Formula & Space group & Method & Calculated band gap E$_g$ [eV] & measured \\
\hline
Th$_2$ZnP$_2$O$_2$ & P$\bar{4}$m2, no. 115 & HSE06 hybrid DFT & 0.7 & - \\
CsPb$_2$AlTe$_4$ & I$\bar{4}$2m, no. 121 & HSE06 hybrid DFT & 0.9 & - \\
AgInS$_2$ & Pna2$_1$, no. 33 & DD-RSH-CAM with spin-orbit coupling & 2.1 & band gap = 1.96 eV (orthorhombic, single crystal) \\
YAgTe$_2$ & P3m1, no. 156 & HSE06 hybrid DFT & 1.8 & - \\
BaNi & P63/mmc & DFT (PBE) & 0.0 & - \\
AcTcGe & P4/nmm & r2SCAN+rVV10 & 0.0 & - \\
NbSe$_2$Cl$_2$ & P$\bar{1}$, no. 2 & HSE06 hybrid DFT & 1.9 & - \\
CdAl$_2$Se$_4$ & I$\bar{4}$2m, no. 121 & HSE06+D3 & 2.9 & CdAl2Se4 (I-4): optical gap = 2.95 eV (assuming a direct transition, at room temperature, by optical transmittance and reflectance, on a single crystal) \\
Sr$_4$SbCl$_5$ & Immm, no. 71 & HSE06 hybrid DFT & 2.0 & - \\
CdSb$_2$O$_6$ & P$\bar{3}$1m, no. 162 & HSE06 hybrid DFT & 3.6 & optical gap = 3.48 eV (at an unstated temperature, from a diffuse-reflectance Tauc plot, on a powder) \\
RbLuS$_2$ & R$\bar{3}$m, no. 166 & r2SCAN+rVV10 & 2.6 & RbLuS2 (R-3m): band gap = 4.0 eV (doped, band edge in photoluminescence excitation) \\
BaZnSbF & P4/nmm & HSE06 hybrid DFT & 0.1 & - \\